Calculated properties

- D022 NbAl3 (I4/mmm): HSE06 density of electronic states g(E) within roughly 0.2 eV on either side of the Fermi level 0.118 states/eV per atom
- ordered In0.2Ga0.8As0.4Sb0.6 (R3m, No. 160), -0.75% uniaxial strain along [0001]: PBEsol (remark: without LO-TO splitting) highest Γ-point phonon frequency 252 cm^-1
- AgLiMg2 (Fm-3m, No. 225), on the lattice of Mg2PtAg: BEEF-vdW density of electronic states g(E) within roughly 0.2 eV on either side of the Fermi level 0.332 states/eV per atom, ⟨vF⟩ 10.38 10⁵ m/s
- PbSn5C4Ge2 (P1, No. 1): rev-vdW-DF2 (remark: doubtful: it includes the strain energy of another functional's geometry) ΔE_mix vs. Imm2 Pb3C2Ge and Imm2 Sn3C2Ge 4.079 meV per atom
- RhIr3Fe (Cm, No. 8): r2SCAN (remark: not the ground state) average distance from Ir to its 12 nearest neighbors 2.692 angstrom, average distance from Rh to its 12 nearest neighbors 2.694 angstrom
- InLa2CaN (P4/mmm, No. 123): MS-B86bl density of electronic states g(E) within roughly 0.2 eV on either side of the Fermi level 0.426 states/eV per atom
- strontium dicarbide (SrC2) (P42/mnm, No. 136): HSE06+BSE binding energy Eb of the lowest-energy direct exciton 0.649 eV, refractive index n at 589 nm with electron-hole interaction 1.935
- Pt3SrSi2 (P6/mmm, No. 191): HSE06 (remark: doubtful: it includes the strain energy of another functional's geometry) E_f -0.94 eV per atom
- ordered Cd0.75Zn0.25S0.5Te0.5 (P3m1, No. 156): HSE06 cell volume per atom 28.7 Å³ per atom
- InCuTi4N2 (P-6m2, No. 187): PBEsol (remark: without LO-TO splitting) highest Γ-point phonon frequency 601 cm^-1
- RhVSb (F-43m, No. 216): MS2 net magnetic moment μ 0.33 Bohr magnetons per atom
- ordered MgTe0.5Se0.5 (P4/mmm, No. 123): r2SCAN+D4 highest Γ-point phonon frequency of the simulation cell 247.7 cm^-1
- AlGaInYAs4 (Pm, No. 6): r2SCAN (remark: without LO-TO splitting) highest Γ-point phonon frequency 349 cm^-1
- B33 NiZr: PBEsol density of electronic states g(E) within roughly 0.2 eV on either side of the Fermi level 0.704 states/eV per atom, ⟨vF⟩ 3.106 10⁵ m/s, VRH shear modulus G 35.35 GPa, VRH-averaged elastic modulus E 98.34 GPa, Poisson's ratio νH in the Hill approximation 0.391, longitudinal wave speed cL in a polycrystal 5.064 km/s
- Li2O (Pnma), +2.4% biaxial strain in the (001) plane, other dimensions held: r2SCAN strain energy 5.466 meV per atom, mean in-plane stress σ∥ (positive = tensile) 4.576 GPa
- bismuth selenide bromide (BiSeBr) (R3m, No. 160): DD-r2SCANH computed Eg (direct) 2.069 eV [experimental value: BiSeBr (Pnma): smallest direct gap = 1.54 eV (film, room-temperature photoluminescence peak)]